Computed values

With HSE06 hybrid DFT, we obtain for the Mn-Ir compound Mn5Ir (P-62m) a theoretical band gap of 0.00 eV.

With HISS, we obtain for Sn2Ge3Te5 (Cm) a theoretical band gap of 0.56 eV.

Calculations on the (010) surface of scandium hafnium palladium germanide (Sc2HfPd3Ge3) (Amm2) (film thickness 17.4 Å) with r²SCAN+D3(BJ) yield a theoretical band gap of 0.00 eV.

Calculations on the (010) surface of Ni-Al compound Ni7Al3 (C2/m) (film thickness 5.4 Å) with HSE06 hybrid DFT yield a theoretical band gap of 0.00 eV.

Calculations on the (010) surface of magnesium telluride (MgTe2) (Pnnm) (film thickness 17.6 Å) with HISS+SOC yield a theoretical band gap of 1.65 eV.

With HSE06 hybrid DFT, we obtain for the (010) surface of Mg2Ir3Zn3 (Amm2) (17.8 Å film) a theoretical band gap of 0.00 eV.

With PBEsol+U, we obtain for the (100) surface of PrTeCl (P4/nmm) (film thickness 4.4 Å) a theoretical band gap of 1.61 eV.

With HSE06 hybrid DFT, we obtain for the (010) surface of magnesium tantalum nitride (Mg2TaN3) (C2/m) (film thickness 13.9 Å) a theoretical band gap of 1.17 eV.

Calculations on Sr2CoVO6 (Fm-3m) with HSE06 hybrid DFT (remark: doubtful) yield a theoretical band gap of 2.68 eV.

With HSE06 hybrid DFT, we obtain for FrK2NbO4 (I-42m) a theoretical band gap of 5.09 eV.

Calculations on SnAu2SrSeS3 (P1) with HSE06 hybrid DFT yield a theoretical band gap of 1.48 eV.

Calculations on the (10-10) surface of cobalt palladium antimonide (CoPdSb2) (P-3m1) (film thickness 13.7 Å) with HISS yield a theoretical band gap of 0.00 eV.

Calculations on the (110) surface of Ti-Ta compound TiTa (P4/mmm) (film thickness 8.2 Å) with r2SCAN meta-GGA yield a theoretical band gap of 0.00 eV.

With DFT (PBEsol), we obtain for KNaPtAs2 (Cmcm) a theoretical band gap of 0.00 eV.

With HSE06 hybrid DFT, we obtain for SnHgLa4AgMg (Pmmm) a theoretical band gap of 0.00 eV.

With evGW0@r²SCAN, we obtain for a sheet of PtS2 (R-3m) (1 layer) a theoretical band gap of 3.48 eV. In the lab, PtS2 (P-3m1) shows an optical gap of 1.6 eV (nanostructure, 1 layer).

With HSEsol, we obtain for iridium nickel tin germanide (Ir7NiSn2Ge2) (Cm) a theoretical band gap of 0.00 eV.

With HSE06 hybrid DFT, we obtain for the Au-Ag compound AuAg4 (I4/mmm) a theoretical band gap of 0.00 eV.

Calculations on a 2D slab of Re2SSe2Te (P-1) (1 layer thick) with HSE06+D3 yield a theoretical band gap of 1.84 eV.

Calculations on the (111) surface of nickel zinc carbide (Ni6Zn2C) (Fm-3m) (film thickness 4.2 Å) with HSE06 hybrid DFT yield a theoretical band gap of 0.00 eV.

Calculations on a (101) film of NbIr (about 9 Å thick, with Ta for the outermost Nb) with vdW-DF2 yield a theoretical band gap of 0.00 eV.

With HISS, we obtain for HfCu2Ni (Pmn21) a theoretical band gap of 0.00 eV.

With rVV10, we obtain for OsKOCl4 (C2/m) a theoretical band gap of 0.00 eV.

With HSE06 hybrid DFT, we obtain for the (110) surface of francium indium oxide (FrInO2) (I-42d) (film thickness 11.2 Å) a theoretical band gap of 2.77 eV.